Within vdW-DF-C09, ZrRhGa (space group P-6m2) is found to have a volume of 16.6 Å³/atom.

Within GAM, Ba₄Ni (space group Fdd2) (+2% isotropic strain within the (001) plane) is found to have a volume of 56.2 Å³/atom.

Within PET-OMAD-S (machine-learned potential), ZnInGeN₃ (space group Cc) is found to have a volume of 12.6 Å³/atom.

LaPdGa₂Si (space group I4mm) was studied in r²SCAN, where its volume equals 19.4 Å³/atom.

Within PBEsol+D3(BJ), Ga₃Se₂S (space group P3m1) (+1.5% isotropic strain within the (0001) plane) is found to have a volume of 22.7 Å³/atom.

TmCd₃ (space group Pm-3m) was studied in rMS-RPBEl, where its volume equals 24.3 Å³/atom. As measured, TmCd3 (Cmcm) has a volume of 22.60 Å³/atom (diffraction).

Within GGA-PBEsol, HfZr3S8 (space group P-4m2) is found to have a volume of 19.9 Å³/atom.

MAX-phase Ti₂GaN was studied in GGA-PBEsol, where its volume equals 12.7 Å³/atom.